Computed values

tetragonal Al₃IrNiRu in P4mm by GGA-PBE -> density of states within about 0.2 eV of the Fermi level 0.280 states/eV per atom, Drude plasma energy (mean over directions) 4.500 eV, Drude plasma energy (in the basal plane) 4.761 eV, Drude plasma energy (along c) 3.929 eV, resistivity times mean free path, ρλ (mean over directions) 15.37 10⁻¹⁶ Ω m², resistivity times mean free path, ρλ (in the basal plane) 12.76 10⁻¹⁶ Ω m²
tetragonal O₅RuW in I4mm by GGA-PBEsol -> lattice constant a 5.212 Å, lattice constant c 8.653 Å, density 5.156 g/cm³, mean distance to the nearest neighbour 1.846 Å
Co2PAs in Pmc21, -2.4% biaxial strain in the (001) plane by GGA-PBEsol -> lattice constant a 3.255 Å, lattice constant b 5.510 Å, lattice constant c 5.247 Å, density 7.896 g/cm³, mean distance to the nearest neighbour 2.224 Å, shortest distance from As to its first shell of neighbours 2.274 Å
Au2CuIn in P3m1 by r²SCAN (remark: doubtful: it includes the strain energy of another functional's geometry) -> formation energy 0.1 eV/atom
MgCd2HgTe4 in Pm, +2.25% shear strain between [010] and [100] by PET-OMat-S (machine-learned potential) -> energy relative to the unstrained cell 0.877 meV/atom, shear stress 0.340 GPa
monoclinic NbPtSe₄ in P2/m by LDA -> density of states within about 0.2 eV of the Fermi level 0.568 states/eV per atom
orthorhombic LaNaO₆Zr₂ in Pmma, Pmma-ordered, unlike-pair fraction 67% by GGA-PBE -> hole mass (harmonic mean over directions) 1.873 m_e, energy relative to the Imm2 order -9.709 meV/atom
Sc2CuZnSi4 in P-4m2 by PET-OMAD-S (machine-learned potential) (remark: without LO-TO splitting) -> highest zone-center phonon frequency 366 cm-1
β-Ge3N4 in P63/m, +2.4% uniaxial strain along [1-100] by GGA-PBEsol -> lattice constant c 3.074 Å, density 5.210 g/cm³, mean distance to the nearest neighbour 1.840 Å, shortest distance from Ge to its first shell of neighbours 1.838 Å, longest distance from Ge to its first shell of neighbours 1.864 Å, mean transverse strain -0.707 %; vs expt.: unstrained Ge3N4 (hexagonal): density 5.25 g/cm³ (powder, 298 K); unstrained Ge3N4 (β, P63/m): a = 8.028, c = 3.077 Å
CsCl-type BrCs by SCAN (remark: doubtful: it includes the strain energy of another functional's geometry) -> formation energy -2.1 eV/atom; vs expt.: formation enthalpy -405.8 kJ/mol (298.15 K, evaluated thermochemical data)
trigonal Cd₂I₆Zn in P3̄m1 by HSE06@PBE -> calculated band gap 2.6 eV
hexagonal N₆Nb₅Zr in P6̄m2 by GGA-PBEsol -> density 8.380 g/cm³, mean distance to the nearest neighbour 2.190 Å, lattice constant a 2.980 Å, lattice constant c 16.49 Å